CaLiGa3 in I-4m2 was studied in r2SCAN+SOC, where its V/N equals 19.4 A^3/atom.
Within rev-vdW-DF2, trigonal ZrMo2O8 (zirconium(IV) molybdate) in P-3m1, No. 164 (-1% uniaxial strain parallel to [1-100]) (remark: doubtful: it relaxed to a cell whose proportions differ from the given one's by over 8%) is found to have a V/N of 15.8 A^3/atom. When unstrained ZrMo2O8 (C2/c) is measured, the volume is 13.00 Å³/atom (diffraction).
Within r²SCAN, trigonal MgCd2Se3 in P3m1, No. 156 is found to have a V/N of 28.0 A^3/atom.
Within HSE06+D3, trigonal Hf2ZrSn2Se10 in P-3m1, No. 164 is found to have a V/N of 26.1 A^3/atom.
Within r²SCAN, orthorhombic W2MoCo3 in Pmm2, No. 25 is found to have a V/N of 13.0 A^3/atom.
Within r²SCAN, monoclinic Si5C2Sn3 in Cm, No. 8 is found to have a V/N of 18.8 A^3/atom.
tetragonal LaCdIn2Al4 in P4/mmm, No. 123 was studied in GGA-PBEsol, where its V/N equals 22.7 A^3/atom.
Within HSEsol, tetragonal LuFeNO in P4/mmm, No. 123 is found to have a V/N of 11.8 A^3/atom.